DFT results

[r2SCAN+D3(BJ)] CO₂ in P4₂/mnm, at 0.5 GPa (remark: doubtful): hole mass (harmonic mean over directions) = 3.031 m_e
[rVV10] C₃H₃BrN₂O₃ in P2₁/m: bulk modulus = 14 GPa
[DFT (LDA)] Sr₂MgSe₃ in P-3m1: hole mass (harmonic mean over directions) = 0.364 m_e
[PBE0-1/3] Pb₂LiCuS₂F₂ in P-4m2, (001) biaxial strain, ε = -2.4%: computed band gap = 3.35 eV
[HSEsol] Ag₂MoBr₆ in R-3: largest spin moment on one atom = 1.841 μB
[DFT (r2SCAN)] InGa3As3Sb in P3m1 (remark: without LO-TO splitting): highest zone-center phonon frequency = 256 cm-1
[DFT (PBEsol)] Zr₈OsRu in P-1, uniaxially strained by +1.6% along [001]: volume = 20.1 Å³/atom
[hybrid DFT (HSE06)] Mg4Pt2PdZn in R-3m: volume = 16.0 Å³/atom
[DFT (r2SCAN)] SrZrTi₂O₇ in C2: hole mass (harmonic mean over directions) = 3.193 m_e
[DFT (PBEsol)] Ti₄C₃Sb in R-3m: volume = 12.3 Å³/atom
[M06-SX] In₂Al₄As₅Sb in P3m1: computed smallest direct gap = 1.214 eV
[r2SCAN+D3(BJ)] MgSiO₃ in P2₁/c, (100) biaxial strain, ε = +2%: volume = 10.6 Å³/atom; vs lab value: unstrained MgSiO3 (Pbca): volume 10.41 Å³/atom (diffraction)
[DFT (LDA)] PtPd₆Cd in P4/mmm: density of states within about 0.2 eV of the Fermi level = 1.636 states/eV per atom
[DFT (r2SCAN)] RuCo6Ni in P4/mmm: formation energy = 0.05 eV/atom
[rVV10] C₃H₅N₃O₈ in Cmc2₁, at 8 GPa: volume = 8.1 Å³/atom; vs lab value: C3H5N3O8 (Cmc21) at ambient pressure: volume 10.48 Å³/atom (293 K, diffraction)
[PET-OMat-S (machine-learned potential)] CaF2-type FeSi₂: volume = 13.1 Å³/atom; vs lab value: FeSi2 (P4/mmm): volume 12.88 Å³/atom (diffraction)
[DFT (PBEsol)] CsCuF₆ in R-3, (10-10) biaxial strain, ε = +0.5% (remark: doubtful): hole mass (harmonic mean over directions) = 9.278 m_e
[MACE-MPA-0 (machine-learned potential)] TiWCSi in R3m: formation energy = -0.44 eV/atom
[r2SCAN+SOC] Li2BaCrO4 in I-42m: net magnetic moment = 0.25 μB/atom
[HISS] Li₄H₁₆As₃PC₄O₁₂ in P1: computed band gap = 7.52 eV
[hybrid DFT (HSE06)] FeSeO₄ in Cmcm (remark: not the ground state; doubtful: it relaxed to a cell whose proportions differ from the given one's by over 8%): net magnetic moment = 0.67 μB/atom
[hybrid DFT (HSE06)] GaSe in Fm-3m: bulk modulus = 66 GPa; vs lab value: GaSe (P-6m2): bulk modulus 34 GPa (give or take 2, by compression)
[DFT (PBEsol)] Li₄FeP₂ in Immm: net magnetic moment = 0.39 μB/atom
[DFT (r2SCAN)] Y4Ru2NiGa in R-3m: computed band gap = 0.00 eV